Computed values

According to DFT (PBEsol), lead molybdate in I41/amd (fixed BaMoO4 cell) has a me* of 0.91 m_0.
According to TASK, SrY2Se4 in P2/m has a me* of 0.48 m_0.
According to TM, calcium squarate in I41/amd (under uniaxial strain of -0.8% in the [100] direction) has a me* of 2.13 m_0.
At the rVV10 level, C16H4F6P2O2 in P-1 shows a me* of 3.28 m_0.
At the r2SCAN+D3(BJ)-ATM level, C24H16S2 in P21/c (P = 0.5 GPa) shows a me* of 1.92 m_0.
At the DFT (PBEsol) level, Mg3Zn3S5Se in P1 (+2.4% uniaxial strain along [100]) shows a me* of 0.20 m_0.
At the SCAN+rVV10 level, As2O3 in R3m (-1% uniaxial strain along [1-100]) shows a me* of 0.42 m_0.
At the PBEsol+D3+SOC level, face-centered cubic krypton shows a me* of 0.47 m_0. Experimentally, it has an electron mass of 0.5 m_e (solid, from Wannier series of methyl iodide impurity, impurity absorption spectra).
According to SCC-DFTB+LJ (tight binding), C24H28N2O4 in C2/c (at 2 GPa) has a me* of 3.54 m_0.
According to GLLB-SC, Cd6S2Se3Te in Pm (uniaxial [001] strain of +1.6%, laterally clamped) has a me* of 0.10 m_0.
At the hybrid DFT (HSE06) level, ordered Hg0.5Zn0.5Se in Pmc21 shows a me* of 0.07 m_0.
At the AM05 level, Ag2ZnSiO4 in I-4 shows a me* of 0.28 m_0.
According to mBJ, AlBNP in C2/m (P = 5 GPa) has a me* of 0.61 m_0.
According to DFT (PBEsol), AgGa4AlSe8 in P-42m has a me* of 0.12 m_0.
At the r2SCAN+D3(BJ) level, bismuthinite (bismuth sulfide) (biaxially strained by +3% in the (100) plane) shows a me* of 0.46 m_0. Experimentally, Bi2S3 (Pnma) has an electron mass of 0.76 m_e (polycrystal, 3.4e+19 carriers per cm³, 295 K).
At the HSE06+D3(BJ) level, C7H9NO2Se in P1 (remark: doubtful) shows a me* of 2.65 m_0.